Simulation summary

Q: What does DFT-r2SCAN give for Pt substituting for Ir (site 1 of 2) in ZrMoIr2Si2 [Pmn21] (1 in 8)?
A: The average DOS within approximately ±0.4 eV of the Fermi level is 0.480 states/eV per atom.

In experiments on SiO2 (quartz, P3121), the mean surface energy is 0.78 J/m² (powder).
Q: What does PBEsol+D3(BJ) give for alpha-quartz silicon dioxide(0001) (t_film = 7.3 Å) (remark: doubtful: it includes the strain energy of another functional's geometry)?
A: The E_surf is 2.44 J/m2.

Q: What does DFT-HSE06 give for a (010) slab of disodium sulfide (Na2S) [Pnma, no. 62] (t_film = 4.3 Å)?
A: The theoretical band gap is 2.39 eV.

Task: estimate the PBE+D3(BJ) result for a free-standing 2D crystal of 1T-tin(IV) selenide [P-3m1, no. 164] (1 monolayer).
Answer: electron band mass 0.33 m_e

Q: What does DFT-r2SCAN give for a neutral Sc vacancy in ScAlN2 [P-4m2] (32-atom cell, from the pure elements) (remark: doubtful: it includes the strain energy of another functional's geometry)?
A: The formation energy E_f is 8.79 eV.

Task: estimate the DFT-r2SCAN result for a Sr substitutional on La in lanthanum copper oxyselenide (LaCuOSe) [P4/nmm, no. 129] (25% Sr substitution).
Answer: unit cell dimension a 4.073 Å, c lattice constant 8.999 Å, average nearest-neighbor distance at the 4-coordinate dopant site 2.461 Å and lattice volume change on a per-atom basis 3.036 %

When CdSnP2 (I-42d) is measured, a = 5.9 Å.
Task: estimate the DFT-r2SCAN result for chalcopyrite cadmium tin diphosphide [I-42d, no. 122].
Answer: unit cell dimension a 5.937 Å and c lattice constant 11.58 Å

When the (10-10) surface of GaN (P63mc) is measured, the electron affinity is 4.06 eV ((10-10) face, scanning tunnelling spectroscopy in vacuum).
Task: estimate the PBE+D4 result for a (10-10) slab of gallium(III) nitride (GaN) (t_film = 5.5 Å).
Answer: CBM depth below vacuum 3.75 eV

Task: estimate the DFT (LDA) result for PbCdSeTe [R3m].
Answer: second-order elastic constant C44 29.61 GPa, isotropic Poisson ratio (VRH) 0.329, longitudinal sound speed in the polycrystalline material 3.366 km/s, vt (polycrystal) 1.701 km/s and θD from the mean sound velocity 189.6 K

Task: estimate the DFT-PBE result for niobium(IV) oxide (NbO2) [C2/m, no. 12].
Answer: shortest interatomic distance 1.787 Å

Q: What does DFT-PBE give for As1 Ga1 In1 N1(11-20) [P3m1, no. 156] (t_film = 7.4 Å)?
A: The mean nearest-neighbour distance is 2.171 Å, the film thickness measured between the outermost atomic centers is 6.943 Å and the shortest interatomic distance is 1.924 Å.

Q: What does SevenNet-l3i5 (machine-learned potential) give for Ba3SrAl2Nb2O12 [I4mm]?
A: The volume is 13.2 Å³ per atom.

Q: What does DFT-PBEsol give for Ca1 Cd2 Sb2(10-11) [P-3m1, no. 164] (t_film = 14.2 Å)?
A: The CBM depth below vacuum is 3.96 eV.

Q: What does PBE+D3(BJ) give for a free-standing 2D crystal of S1 Se1 Sn1 (remark: doubtful)?
A: The CBM depth below vacuum is 5.03 eV.

Experiment gives SnO2 (P42/mnm) an ionisation energy of 8.6 eV.
Task: estimate the DFT-r2SCAN result for alpha-PbO2-type stannic oxide(001) [Pbcn, no. 60] (t_film = 7.9 Å).
Answer: ionization potential (IP) 7.51 eV

Q: What does DFT-r2SCAN give for a P substitutional on C (next to 6 Nb) in Al2 C2 Nb3 Ti1 [P3m1, no. 156] (1 in every 8 substituted)?
A: The average DOS within approximately ±0.4 eV of the Fermi level is 0.389 states/eV per atom.